Simulation summary

formula; space group; system; method; volume [Å³ per atom]; measured
Gd₆NiTe₂; P-62m, #189; -; DFT-r2SCAN; 27.5; -
KLiTiF₆; P312, #149; -; DFT-r2SCAN; 14.8; -
WPt₂; Immm, #71; -; DFT-r2SCAN; 15.2; -
ZrTi2Bi; P42/mmc; -; DFT-r2SCAN; 20.4; -
Ba₂InRuO₆; P-3m1, #164; -; DFT-r2SCAN; 14.4; volume 14.34 Å³/atom (diffraction)
antimony selenide bromide (SbSeBr); Pnma, #62; -; r2SCAN+rVV10; 29.0; -
Mg₂GaPN₄; Pmn2₁, #31; -; r2SCAN+rVV10; 10.9; -
Ba2NpMoO6; I4/m; -; r2SCAN+U; 15.2; -
Sc₃Sb₂S; P-3m1, #164; -; DFT-r2SCAN; 22.7; -
strontium nickel tungstate (Sr₂NiWO₆); I4/m, #87; -; DFT-r2SCAN; 12.2; volume 12.22 Å³/atom (diffraction)
Sc2SnSb; Cmcm; -; optB86b-vdW; 24.2; -
PbPr₂Ge₂S₈; Cc, #9; -; DFT-r2SCAN; 24.9; -
InAlBi2; I-42d; -; r2SCAN+rVV10; 34.7; -
VO2(M1); P21/c; -; r2SCAN+U; 9.8; volume 9.79 Å³/atom (diffraction)
CaAlSi2; P-3m1; -; DFT-r2SCAN; 21.1; -
ZrFe₅Si₃; P6₃/m, #176; NSP calculation; DFT-r2SCAN; 12.1; -